First-principles data

formula	symmetry	case	functional	remark	result	experiment
orthorhombic CuSc3	Immm, #71	(010) surface plane, 4.8 Å film	PBEsol	-	specific surface energy 1.2 J/m2	-
monoclinic Zr2N2O	C2/m, #12	(100) surface plane, 9.5 Å film	LDA	doubtful: it includes the strain energy of another functional's geometry	specific surface energy 1.2 J/m2	-
tetragonal HgGeSb2	I-42d, #122	(110) surface plane, 9.0 Å film	GAM	-	E_vac − E_CBM 4.4 eV	-
Al2RhNb	-	(110)-oriented film, about 8 Å thick (on the ordered crystal's own axes), with Ru for the outermost Al	PBEsol	-	work function φ 4.8 eV	-
A15 Nb3Te	-	-	MS-B86bl	-	N(E) within ~0.4 eV of E_F 0.512 states/eV per atom	-
Ti2MoGa2	P4/mbm	(101) surface, 12.1 Å film	vdW-DF-cx	-	N(E) within ~0.2 eV of E_F 0.725 states/eV per atom	-
Sn4Cu2Ag	-	(10-11)-oriented film, about 7 Å thick (on the ordered crystal's own axes)	optPBE-vdW	-	theoretical band gap E_g 0.0 eV	-
monoclinic Sc4N2Se3	C2/m, #12	O_N, 1 in 6	HSE06	-	theoretical largest gap near E_F 1.884 eV; theoretical HOMO-LUMO gap 0.000 eV	-
W4Sn2TeS7Se4	P1	far pair	r2SCAN+rVV10	doubtful: the reference from which the result counts may be unsound	pairwise interaction energy ΔE_int (positive = repulsive) 0.277 eV	-
monoclinic GeSi4C4Sn	Cm, #8	V_C^× (4-fold site), 30-atom cell, from the pure elements	PET-MAD-S 1.6 (machine-learned potential)	-	E_form 3.7 eV	-
Sc4AgCu	P4/mmm	(110) surface, 6.9 Å film	r2SCAN	doubtful	N(E) within ~0.2 eV of E_F 1.105 states/eV per atom; maximum atom-resolved spin moment 0.279 Bohr magnetons	-
monoclinic BiLaO3	P2_1/c, #14	V_La^×, 40-atom cell	DD-PBE0	-	theoretical HOMO-LUMO gap 1.325 eV; net spin magnetic moment per cell 1 Bohr magnetons; maximum atom-resolved spin moment 0.233 Bohr magnetons	-
trigonal SnCsSbBr6	P312, #149	(11-20) surface plane, 11.2 Å film	N12-SX	-	theoretical lowest direct band-gap energy E_dir 3.124 eV	-
half-Heusler NiZrGe	F-43m, #216	-	MACE-MPA-0 (machine-learned potential)	-	minimum optical phonon frequency ω_min at the Γ point (imaginary modes negative) 207.0 cm-1	-
tetragonal ZnCo3	P4/mmm, #123	(110) surface plane, 7.1 Å film	HSE06	doubtful: it includes the strain energy of another functional's geometry	specific surface energy 1.4 J/m2	-
trigonal PdCr2Te6	P-31m, #162	-	MS-B86bl	-	magnetic moment 0.6 μB/atom	-
hexagonal Ta4CN3	P-6m2, #187	(11-20) surface plane, 7.4 Å film	r2SCAN	-	specific surface energy 3.2 J/m2	-
Sr2Cu2HfSe5	C2/m	-	PBEsol	-	volume per atom 22 Å³/atom	-
CaScCu2Ge2	P-3m1	(11-20) surface, 6.3 Å film	LDA	doubtful: it includes the strain energy of another functional's geometry	specific surface energy 1.6 J/m2	-
monoclinic SnMg2GeO6	C2/m, #12	-	vdW-DF2	-	volume per atom 11 Å³/atom	-
FePt2Ni8	-	(100) film, about 12 Å thick (on the ordered crystal's own axes)	HSE06	-	N(E) within ~0.2 eV of E_F 0.234 states/eV per atom; spin polarization near the Fermi level 1.70 %; maximum atom-resolved spin moment 3.426 Bohr magnetons	-
Cu4InSb	F-43m	Cd substituting for Sb, 1 in 4	r2SCAN	-	theoretical HOMO-LUMO gap 0.000 eV	-
chalcopyrite GaAgTe2	-	-	MACE-MPA-0 (machine-learned potential)	-	incompressibility 37 GPa	bulk modulus 41.21 GPa (powder)
orthorhombic CrBaO4	Cmcm, #63	(001) surface plane, 15.9 Å film	HSE06	-	specific surface energy 0.2 J/m2	-
triclinic Sn2In2Ag5	P-1, #2	(001) surface plane, 11.2 Å film	HSE06	-	theoretical band gap E_g 0.0 eV	-
orthorhombic AlV3	Cmmm, #65	Va_Al^×, 36-atom cell, Al-rich	HSE06	doubtful: it includes the strain energy of another functional's geometry	E_form 2.0 eV	-
NbRu2RhAl2	P4mm	Co substituting for Ru (14-fold site), 1 in 8	r2SCAN	-	ΔE_sub 0.9 eV	-
monoclinic Ga3InTe10	Cm, #8	-	HSE06+D3	-	average distance between Ga and its 4 nearest neighbours 2.658 Å; average distance between In and its 4 nearest neighbours 2.803 Å	-
tetragonal Ni2HfB2	I4/mmm, #139	(100) surface plane, 8.5 Å film	r2SCAN	-	work function φ 4.5 eV	-
monoclinic GaSrF5	C2/c, #15	O_F (site 3 of 3), 1 in 20	PBEsol	-	net spin magnetic moment per cell 1 Bohr magnetons; maximum atom-resolved spin moment 0.805 Bohr magnetons	-
cubic Pd2ScY	Fm-3m, #225	Y_Sc^×, 32-atom cell, from the pure elements	r2SCAN+SOC	-	E_form 0.0 eV	-
tetragonal GaNi2V	P4/mmm, #123	(110) surface plane, 3.7 Å film	GAM	-	work function φ 4.2 eV	-